Computed values

Q: What does r²SCAN give for AgAu₂Pb₂Pd₃ (space group No. 38)?
A: The mean density of states in a window of roughly ±0.2 eV centred on EF is 0.460 states/eV per atom.

Q: What does PBEsol give for AuSn (space group No. 221)?
A: The bulk modulus K is 92 GPa.

Q: What does HSE12 give for Mn2C (space group Pnnm) (spins parallel)?
A: The net spin moment is 1.84 μ_B/atom.

Q: What does r²SCAN give for Lu₂SeSn (space group No. 166)?
A: The stiffness matrix element C13 is 46.22 GPa, the stiffness matrix element C33 is 109.6 GPa, the stiffness matrix element C44 is 56.42 GPa, the ν (Hill average) is 0.258, the longitudinal wave velocity of the polycrystalline aggregate is 3.533 km s⁻¹ and the transverse elastic wave velocity in the polycrystal is 2.019 km s⁻¹.

Task: estimate the TASK result for AgAu₂FrK₂Sb₂ (space group No. 12).
Answer: calculated lowest direct bandgap 1.694 eV

Q: What does PBEsol give for Mn₄NiTa₅ (space group No. 123)?
A: The mean density of states in a window of roughly ±0.2 eV centred on EF is 0.613 states/eV per atom.

Q: What does HSE06 give for MgO₆Sn₂Zn₃ (space group No. 99)?
A: The calculated VBM–CBM gap is 0.32 eV.

Q: What does HSE06 give for BaS (space group Pm-3m) (at 6 GPa)?
A: The V/N is 25.2 A^3/atom.
Experiment gives BaS (Fm-3m) at ambient pressure a volume of 32.58 Å³/atom (diffraction).

Task: estimate the v2-sregTM result for BGaP₂ (space group No. 156) (+1.6% (112̄0) biaxial strain).
Answer: calculated lowest direct bandgap 0.615 eV

Q: What does PBEsol give for YFeCd5 (space group P4/mmm) (+1.6% biaxial strain in the (110) plane, other dimensions held) (remark: not the ground state)?
A: The avg. NN distance rNN is 2.857 Å, the shortest center-to-vertex distance in the Cd coordination polyhedron is 2.737 Å and the distance from cadmium to the furthest atom in its first coordination sphere is 3.325 Å.

Task: estimate the HSE06 result for molybdenum diarsenide (MoAs₂) (space group No. 36) (+2% (001) biaxial strain).
Answer: mean density of states in a window of roughly ±0.2 eV centred on EF 0.105 states/eV per atom

Q: What does rVV10 give for C2H6Zn (space group P21/c)?
A: The electron effective mass is 0.61 m_0.

Q: What does HISS give for MnAu2Ag6 (space group P-1) (+1% uniaxial strain along [100])?
A: The net spin moment is 0.52 μ_B/atom.

Task: estimate the r²SCAN result for Ge7Si4C3 (space group R3m) (+0.8% biaxial strain in the (0001) plane).
Answer: mean density of states in a window of roughly ±0.4 eV centred on EF 0.069 states/eV per atom, ΔE vs. the undeformed cell 1.438 meV per atom and avg. in-plane stress (+ = tension) 1.757 GPa

Task: estimate the HSE06+D3(BJ) result for HfSe₆Sn₂ (space group No. 12).
Answer: calculated VBM–CBM gap 0.77 eV

Q: What does HSE06+D3 give for C₄H₇BrINS₂ (space group No. 9) (-4.5% strain along the [100] axis, no transverse cell relaxation)?
A: The calculated VBM–CBM gap is 3.64 eV.

Task: estimate the MGGAC result for BeCdHgS₃ (space group No. 44) (same cell size and shape as BeHgZnS₃).
Answer: calculated VBM–CBM gap 2.12 eV

Q: What does PBEsol give for barium titanate (BaTiO₃) (space group No. 87)?
A: The V/N is 14.9 A^3/atom.
Experimentally, BaTiO3 (R3m) has a volume of 12.83 Å³/atom (diffraction).

Task: estimate the PBEsol result for CoGeIrMo (space group No. 216).
Answer: calculated VBM–CBM gap 0.00 eV

Q: What does r²SCAN give for Ni₂Pd₂Pt₄Zn (space group No. 44) (same cell size and shape as MgPt₄Ni₂Pd₂)?
A: The avg. NN distance rNN is 2.652 Å and the average distance from the Zn site to its 12 nearest neighbors is 2.701 Å.

Q: What does rVV10 give for C₂₂H₂₅Br₂NO₂S₂Ge (space group No. 2)?
A: The lowest Γ-point phonon frequency excluding acoustic modes (imaginary reported as negative) is 24.04 cm-1.

Q: What does mBJ give for As₂K₂Pb (space group No. 72) (remark: doubtful)?
A: The direction-averaged hole mass mh (harmonic mean) is 1.005 m_0.

Q: What does r²SCAN give for BaLa₅S₈ (space group No. 82)?
A: The bulk modulus K is 70 GPa.

Q: What does LDA give for FeMnSe₂ (space group No. 115) (+1.5% [001] uniaxial strain)?
A: The mean density of states in a window of roughly ±0.2 eV centred on EF is 0.890 states/eV per atom, the mean Fermi speed is 2.363 10⁵ m/s, the spin polarization near the Fermi level is 5.12 % and the maximum local spin moment is 1.727 μ_B.